Calculated properties

Formula & Space group & System & Theory & Remark & Result & measured \\
\hline
NaCl-type ThN & - & - & r2SCAN+SOC & - & electronic density of states near the Fermi level (within about 0.4 eV) 0.443 states/eV per atom & - \\
SrCaAsI & Pmm2 & neutral V$_{Sr}$ defect, 32 atoms per supercell & vdW-DF-C09 & - & calculated widest DOS gap near the Fermi level E$_F$ 0.641 eV; calculated energy of the lowest unoccupied state relative to the highest occupied state 0.641 eV & - \\
PdNiSi$_2$ & Pmn2$_1$ & (010) facet, 5.4-Å-thick slab & vdW-DF2 & doubtful: it includes the strain energy of another functional's geometry & specific surface energy 1.1 J/m^2 & - \\
GaP & P3m1 & Hg$_{Ga}$ defect, substituted fraction x = 1/18 & r2SCAN & doubtful & net μ$_{spin}$ per cell 0.000 Bohr magnetons; maximum spin magnetic moment on a single atom 0.000 Bohr magnetons & - \\
Cd$_3$Al$_2$SnO$_8$ & Cm & neutral V$_{O}$ defect (site 8 of 8), 28 atoms per supercell & HSE06@PBE & - & calculated widest DOS gap near the Fermi level E$_F$ 2.123 eV; calculated energy of the lowest unoccupied state relative to the highest occupied state 2.123 eV & - \\
NbMoWReS$_8$ & Pmm2 & - & LDA+SOC & - & electronic density of states near the Fermi level (within about 0.4 eV) 0.396 states/eV per atom & - \\
InAlAsSb & R3m & (11$\bar{2}$0) facet, 4.3-Å-thick slab & PBEsol & - & mean NN distance 2.518 Å; film thickness (nucleus to nucleus) 2.837 Å; shortest interatomic distance d$_{min}$ 2.435 Å & - \\
BaAsBr & Cc & (010) facet, 9.8-Å-thick slab & TPSS & doubtful: it includes the strain energy of another functional's geometry & specific surface energy -0.2 J/m^2 & - \\
2H-SnS$_2$ & - & ultrathin sheet, 1 layer thick & rev-vdW-DF2 & - & calculated min. direct gap 1.743 eV & bulk SnS2 (P-3m1): smallest direct gap = 2.88 eV (optical measurement) \\
In$_3$NPAs & P3m1 & neutral V$_{As}$ defect, 24-atom simulation cell, with respect to the elemental phases & MACE-MPA-0 (machine-learned potential) & - & E$_f$ 1.2 eV & - \\
Mg2Zn4SSe5 & P3m1 & - & r2SCAN+rVV10 & - & formation energy -1.0 eV/atom & - \\
PdNi$_5$ & P2/m & (001) facet, 12.2-Å-thick slab & vdW-DF-cx & - & net spin moment 0.6 μB per atom & - \\
MgZnO$_2$ & P3m1 & neutral V$_{O}$ defect (site 2 of 6), 36 atoms per supercell & PBEsol & - & mean radial shift ⟨Δr⟩ of the defect's first neighbours (negative if inward) 0.017 Å; maximum host-atom displacement Δr$_{max}$ 0.041 Å & - \\
zinc blende GaAs & - & (110) facet, 16.3-Å-thick slab & LDA & - & ionisation energy 5.1 eV & ionisation energy = 5.47 eV (single crystal, (110) face, cleaved surface, photoelectric yield spectra) \\
cristobalite-like GeSe$_2$ & I$\bar{4}$2d & - & HSE06@PBE & - & calculated E$_{gap}$ 2.2 eV & GeSe2 (amorphous): optical gap = 2.25 eV \\
HfTiO$_4$ & C2/m & neutral V$_{Hf}$ defect, 36-atom simulation cell, with respect to the elemental phases & MACE-MPA-0 (machine-learned potential) & - & E$_f$ 14.5 eV & - \\